With r²SCAN, we obtain for Si substituting for Al (site 6 of 6) in PtNiCu2Al6 (P3m1) (1 in 24) a lattice parameter a of 4.141 Å, a c-axis length of 9.868 Å, an avg. dopant–NN distance (11 neighbors) of 2.725 Å and a relative change in volume per atom of -0.432 %.

Calculations on Te_Sn^× in Pb3SeSnTe3 (No. 25) (32-atom supercell, elemental reference states) with r²SCAN (remark: doubtful) yield an E_f of 1.57 eV.

Calculations on Zr_Ta in Fe4ScTa (No. 216) (on 1 of 4 sublattice sites) with AM05 yield an average DOS within approximately ±0.4 eV of the Fermi level of 0.876 states/eV per atom, a spin polarization near the Fermi level of -6.35 %, a net magnetic moment of the simulation cell (spin only) of 25.55 μ_B and a largest on-site spin moment of 1.876 μ_B.

Calculations on MgLa2Sn9 (P4/mmm) with OFR2 yield an average DOS within approximately ±0.4 eV of the Fermi level of 0.507 states/eV per atom.

Calculations on the (101) surface of Rb2TeBr4I2 (I4/m) (6.4 Å film) with r²SCAN yield an electron affinity χ of 3.94 eV.

With HSE, we obtain for V_As^× (site 4 of 4) in Al2AsP (No. 160) (48-atom simulation cell) a calculated largest Eg near the Fermi energy of 0.863 eV, a calculated energy separation between the highest filled and lowest empty states of 0.000 eV, a net magnetic moment of the simulation cell (spin only) of 1 μ_B and a largest on-site spin moment of 0.071 μ_B.

With GGA-PBEsol, we obtain for the (1 0 0) Ge2LaPdZn surface (No. 119) (slab thickness = 4.2 Å) (remark: doubtful) an electron work function of 4.13 eV.

With HISS+SOC, we obtain for the (1 0 0) orthorhombic silver aluminate surface (slab thickness = 8.0 Å) (remark: doubtful: it includes the strain energy of another functional's geometry) a surface formation energy of 1.21 J m⁻².

Measurements on SnSe2 (P-3m1) find a band gap of 1.0 eV (1T layered hexagonal (trigonal), optical absorption). Calculations on 1T-tin diselenide (No. 164) with LDA yield a calculated energy separation between the highest filled and lowest empty states of 0.194 eV and a calculated largest Eg near the Fermi energy of 0.518 eV.

Calculations on V_Al^× (next to 12 Al, 1 Fe and 1 La) in Al11FeLa (No. 2) (26-atom simulation cell) with HSE yield an average DOS within approximately ±0.4 eV of the Fermi level of 0.357 states/eV per atom.

Calculations on a neutral Ru-on-Al antisite (site 4 of 6) in Ru3IrCu2Al6 (P4mm) (48-atom cell, from the pure elements) with r²SCAN yield an E_f of 2.25 eV.

Calculations on AgAs4Ba4Cu2Li (No. 8) with GGA-PBEsol yield a V/N of 29.8 Å³ per atom.